{"formula": "1T-TaSe2", "sg": "P-3m1", "xc": "LDA", "mean atomic volume [Å³ per atom]": 20, "experiment": "TaSe2 (P63/mmc): volume = 21.58 Å³/atom (diffraction)"}
{"formula": "orthorhombic HfTi2Os3Al6", "sg": "Imm2, orthorhombic", "xc": "HSE06", "remark": "doubtful", "hole effective mass mh* harmonically averaged over directions [m_0]": 0.482}
{"formula": "tetragonal Ni2AlGe", "sg": "P4/mmm, tetragonal", "xc": "r2SCAN-L", "mean atomic volume [Å³ per atom]": 12}
{"formula": "cubic Nb3Sn", "sg": "Pm-3n, cubic", "case": "with the lattice vectors of Mo3Sn", "xc": "LAK", "density of states within about 0.2 eV of the Fermi energy [states/eV per atom]": 1.305}
{"formula": "Al3BSb4", "sg": "Amm2", "xc": "r2SCAN", "lattice constant a [angstrom]": 4.199, "lattice constant b [angstrom]": 8.446, "unit-cell edge length c [angstrom]": 11.99, "density ρ [g/cm³]": 4.521, "mean nearest-neighbor separation [angstrom]": 2.492, "average Sb nearest-neighbor distance [angstrom]": 2.448}
{"formula": "tetragonal YFe2SiP", "sg": "I4mm, tetragonal", "xc": "MACE-MPA-0 (machine-learned potential)", "ΔHf [eV per atom]": -0.9}
{"formula": "trigonal ZnCd3STe3", "sg": "P3m1, trigonal", "xc": "LDA", "lowest q = 0 optical phonon frequency ν_opt (minus sign if imaginary) [cm⁻¹]": 23.01}
{"formula": "tetragonal SbOCl", "sg": "P4/nmm, tetragonal", "xc": "BLYP+D3", "ΔHf [eV per atom]": -1.2, "experiment": "SbOCl (P21/c): formation enthalpy = -374 kJ/mol (single crystal, 298 K)"}